First-principles data

Task: estimate the revTPSS result for In₃PSb₂(010) surface (Imm2, #44) (6.7 Å thick layer).
Answer: calculated VBM–CBM gap 0.27 eV

Q: What does PBE give for P at the Se position in a sheet of Sb₂SeTe₂ (25% P doping) (remark: doubtful)?
A: The E_vac − EF is 4.94 eV.

Task: estimate the HSE06 result for Cs₆Cu₂SO (P3̄m1, #164).
Answer: calculated VBM–CBM gap 2.40 eV

Task: estimate the PBE result for B2 cobalt aluminide(110) surface (6.0 Å thick layer).
Answer: E_vac − EF 4.83 eV

Q: What does r²SCAN give for YScTa₂O₈ (P1, #1) (remark: doubtful: it includes the strain energy of another functional's geometry)?
A: The formation energy from the elements is -3.49 eV per atom.

Q: What does PBE+D3(BJ) give for a sheet of SnSSe (Cm) (2 layers)?
A: The energy of cleavage is 0.35 J/m^2.

Q: What does PBE give for ordered Sn₀.₅Si₀.₅O₂ (I4₁/amd, #141) (remark: doubtful)?
A: The length of lattice vector a is 6.569 angstrom.

Q: What does PBE give for a neutral Cu interstitial in HfC (P63/mmc) (32-atom cell, C-rich) (remark: doubtful)?
A: The ΔEf is 1.89 eV.

Q: What does PBEsol give for ordered Na₀.₇₅Li₀.₂₅GaS₂ (P4̄, #81)?
A: The mean atomic volume is 22.3 A^3/atom.

Q: What does MACE-MPA-0 (machine-learned potential) give for ordered NaAl₀.₅Ga₀.₅Si₂O₆ (C2, #5)?
A: The formation energy from the elements is -2.75 eV per atom.

Task: estimate the PBE result for In₂HfSiO₇ (Cm, #8).
Answer: avg. distance from Hf to its 5 NNs 2.024 angstrom and avg. distance from Si to its 5 NNs 1.905 angstrom

Task: estimate the LDA result for ScTi₃N₄ (Pm3̄m, #221).
Answer: formation energy from the elements -2.21 eV per atom

Task: estimate the PBEsol result for Sn at the Sb position (3-fold site) in a sheet of antimony(III) sulfide (1/12 substitution).
Answer: length of lattice vector a 3.767 angstrom, b 13.88 angstrom, thickness t measured between outermost atomic centres 6.579 angstrom, ⟨dNN⟩ (dopant site, 3-fold coordination) 2.538 angstrom and ΔA_atom/A_atom -0.247 %

Q: What does rev-vdW-DF2 give for an isolated sheet of GeSb₂Se₄ (+2.4% in-plane biaxial strain)?
A: The E_vac − EF is 5.94 eV.

Q: What does PBE give for Ba3CaZn2N4 (Amm2) (remark: doubtful)?
A: The ε∞ (isotropic average) is 7.070 and the polarization-averaged long-wavelength refractive index is 2.659.

Task: estimate the HSE06 result for PdPt₃S₃Te (Pm, #6).
Answer: calculated largest energy gap near the Fermi level 0.765 eV and calculated occupied-unoccupied gap 0.765 eV

Task: estimate the r²SCAN result for HfCoNiSi₂(100) surface (I4̄m2, #119) (3.7 Å thick layer).
Answer: E_vac − EF 4.44 eV

Q: What does PBEsol give for TiMoN(110) surface (I4₁md, #109) (7.4 Å thick layer)?
A: The average nearest-neighbor distance is 1.976 angstrom, the film thickness measured between the outermost atomic centers is 5.984 angstrom and the shortest interatomic distance is 1.854 angstrom.

Task: estimate the B3LYP result for ordered Mo₀.₅W₀.₅O₃ (P1̄, #2) (remark: doubtful: it includes the strain energy of another functional's geometry).
Answer: enthalpy of mixing ΔH_mix from the P21/c end members WO₃ and MoO₃ 7.988 meV/atom

Q: What does PET-MAD-S 1.6 (machine-learned potential) give for a neutral Mg interstitial in LiCaMg2 (P4/mmm) (32-atom cell, from the pure elements)?
A: The ΔEf is 0.79 eV.

Task: estimate the PET-OMAD-S (machine-learned potential) result for Ca2In2SbAs (Pm).
Answer: highest Γ-point phonon frequency of the simulation cell 202.6 cm⁻¹

Q: What does PBE give for the (100) surface of IrCo2Pt (I-4m2) (5.5 Å film) (remark: doubtful: it includes the strain energy of another functional's geometry)?
A: The E_surf is 2.71 J/m^2.

Q: What does PBE give for ordered CdSnAs₁.₅P₀.₅ (C2, #5)?
A: The transverse elastic wave velocity in the polycrystal is 2.142 km s⁻¹ and the θD^el is 232.8 K.

Q: What does PET-OMat-S (machine-learned potential) give for Co₃Re (Imm2, #44)?
A: The formation energy from the elements is 0.08 eV per atom.

Q: What does r²SCAN give for the (110) surface of Cd2V2O7 (C2/m) (16.6 Å film)?
A: The ionization potential (IP) is 7.45 eV.

Q: What does HSE06 give for a neutral I vacancy (next to 3 Mg) in a sheet of CaMg₂I₆ (simulation box of 27 atoms)?
A: The ionization potential (IP) is 4.23 eV.

Task: estimate the mBJ result for gallium orthophosphate (I4̄, #82).
Answer: calculated VBM–CBM gap 7.93 eV
In the lab, GaPO4 (P3121) shows a band gap of 7.1 eV.

Q: What does WC give for Ni₂Pd₂Pt₂Si₃ (Amm2, #38) (remark: doubtful: it includes the strain energy of another functional's geometry)?
A: The formation energy from the elements is -0.61 eV per atom.

Q: What does PBE+D3 give for a neutral Br vacancy in CsCaBr3 (P63/mmc) (30-atom cell)?
A: The net spin magnetization integrated over the cell is 1 μB and the largest atomic spin magnetic moment is 0.447 μB.

Task: estimate the HSEsol result for Fe2AsI (P4mm).
Answer: largest atomic spin magnetic moment 3.044 μB

Q: What does AM05 give for ZrTaSi₂ (R3̄m, #166)?
A: The density of electronic states g(E) within roughly 0.4 eV on either side of the Fermi level is 0.513 states/eV per atom.

Task: estimate the PBE+D3(BJ) result for Se substituting for S (site 2 of 4) in 8H-ZnS (P63mc) (1 in 24).
Answer: calculated largest energy gap near the Fermi level 1.923 eV and calculated occupied-unoccupied gap 1.923 eV
In the lab, undoped ZnS (8H, P63mc) shows a band gap of 3.83 eV.